Simulation summary

- orthorhombic Ni3Sr3GeP2 in Cmc21: r²SCAN cell volume per atom 21.2 Å3/atom
- hexagonal Ta16CsC8P4O2Se6 in P-6m2: r²SCAN cell volume per atom 18.1 Å3/atom
- Mo2Co3Si in P63/mmc: r²SCAN cell volume per atom 11.9 Å3/atom
- tetragonal ZrMgLi2O4 in I-4m2: HSE cell volume per atom 9.9 Å3/atom
- monoclinic Hf18NiBe17Cs2Te18 in C2: r2SCAN+rVV10 cell volume per atom 24.8 Å3/atom
- orthorhombic PbTa3HfB4 in Cmcm: r²SCAN cell volume per atom 13.6 Å3/atom
- orthorhombic Hf2CdCaO6 in Pmc21: r²SCAN cell volume per atom 12.6 Å3/atom
- tetragonal MgCsP in P4/nmm: r2SCAN+rVV10 cell volume per atom 28.4 Å3/atom
- monoclinic InGdBr6 in C2: r2SCAN+rVV10 cell volume per atom 32.9 Å3/atom
- Mg17Cd5Be2Te23 in Amm2: r2SCAN+rVV10 cell volume per atom 33.0 Å3/atom
- Co2NiSi in I-4m2: r²SCAN cell volume per atom 10.5 Å3/atom
- triclinic VP2O7 in P-1: r²SCAN cell volume per atom 12.6 Å3/atom [observed: volume 13.61 Å³/atom (293 K, diffraction)]
- orthorhombic Cu4BaSe3 in Cmcm: r²SCAN cell volume per atom 20.0 Å3/atom
- hexagonal Ir3KO6 in P63/m: r²SCAN cell volume per atom 16.1 Å3/atom
- tetragonal HfGaBa2O5F in I4mm: r²SCAN cell volume per atom 13.8 Å3/atom
- Sr2Pt2In in C2/c: r2SCAN+rVV10 cell volume per atom 24.8 Å3/atom [observed: volume 24.86 Å³/atom (diffraction)]
- tetragonal AlInHgTe4 in I-4: HSE cell volume per atom 34.3 Å3/atom
- tetragonal Al2F7 in I-4m2: r²SCAN cell volume per atom 12.5 Å3/atom
- monoclinic W3Ag4CaO12 in P2/c: r²SCAN cell volume per atom 13.2 Å3/atom
- tetragonal Ir2Rh2Mn3 in I4/mmm: r²SCAN cell volume per atom 13.6 Å3/atom
- trigonal SrHfB2O6 in P-31c: r2SCAN+rVV10 cell volume per atom 12.1 Å3/atom
- InGa3Sb3As in R3m: r2SCAN+rVV10 cell volume per atom 28.4 Å3/atom
- rhombohedral Ag3Ba2C8 in R-3m: r2SCAN+rVV10 cell volume per atom 17.1 Å3/atom
- trigonal Al6AsP5 in P31m: r2SCAN+rVV10 cell volume per atom 20.8 Å3/atom
- hexagonal AlPtNb in P63/mmc: r²SCAN cell volume per atom 15.8 Å3/atom
- Na3VO4 in I-42m: r2SCAN+U cell volume per atom 14.7 Å3/atom
- orthorhombic AlTi3GeSi4 in Cmc21: r²SCAN cell volume per atom 14.7 Å3/atom
- monoclinic V7La23SrBO48 in Pm: HSE cell volume per atom 15.8 Å3/atom
- orthorhombic NbO5P in P212121: r²SCAN cell volume per atom 14.3 Å3/atom [observed: NbO5P (P4/n): volume 11.97 Å³/atom (298 K, diffraction)]
- rhombohedral Ru4CdPb3O14 in R-3m: r²SCAN cell volume per atom 12.3 Å3/atom
- trigonal Mo2Li5NaTe3Se4 in P312: r2SCAN+rVV10 cell volume per atom 21.8 Å3/atom
- monoclinic VKN2 in C2/c: r²SCAN cell volume per atom 17.0 Å3/atom